DFT results

crystal & symmetry & system & method & result & expt. \\
\hline
V₃CrGe₄ & R3 & - & r2SCAN meta-GGA & formation energy -0.18 eV/atom & - \\
Mn(SCN)₂ & C2/m & - & r2SCAN+rVV10 & largest atomic moment 3.93 μB; magnetisation 0.00 T; lead of parallel spins over the best other order -52 meV per magnetic atom & ordered moment 4.02 μB (for Mn, at 1.5 K, by neutron diffraction, on a powder) \\
KCu₂Cl₄F & P2₁/c & - & r2SCAN meta-GGA & calculated band gap 1.18 eV & - \\
BeCrN2 & R3m & (11-20) surface, no spin & r2SCAN meta-GGA & surface energy 2.98 J/m2 & - \\
HfAl₄GeSb & Amm2 & - & r2SCAN meta-GGA & volume 21.1 Å³/atom & - \\
Be3SiB2 & R-3m & - & r2SCAN meta-GGA & formation energy 0.01 eV/atom & - \\
PdVSe4 & R-3m & double counting: fixed, bands: r2scan, kelvin: 600 & r2SCAN+DMFT at 600 K with a fixed double counting & magnetic ions' share of the states at the poorer edge of the gap by DMFT, taken as 0 if there is no gap or a wide band sets it 0.00 % & - \\
Co₆Ir & C2/m & - & r2SCAN meta-GGA & magnetic moment 1.75 μB/atom & - \\
AgZrNS & Pmmn & - & r2SCAN meta-GGA & formation energy -1.23 eV/atom & - \\
GeTa₂O₇ & P2/c & - & r2SCAN+rVV10 & formation energy -2.71 eV/atom & - \\
La₂WO₅(O₂) & C2/c & - & r2SCAN+rVV10 & density 6.76 g/cm³; energy above competing phases 67 meV/atom; cohesive energy 6.61 eV/atom & - \\
ZnAl2Se4 & I-4 & - & HSE06 hybrid DFT & calculated band gap 3.30 eV & band gap 3.52 eV (at 13 K, by optical spectroscopy, on a single crystal) \\
HfPtSi & Pnma & - & r2SCAN meta-GGA & volume 16.0 Å³/atom & volume 15.91 Å³/atom (diffraction) \\
Ge₂SiP₄ & Pnma & - & r2SCAN+rVV10 & density 3.10 g/cm³; energy above competing phases 56 meV/atom; cohesive energy 3.90 eV/atom & - \\
MgGe₂Bi₂ & I4/mmm & - & r2SCAN+rVV10 & calculated band gap 0.00 eV & - \\
MgNiMnO₄ & C2/c & - & r2SCAN+U & formation energy -2.05 eV/atom & - \\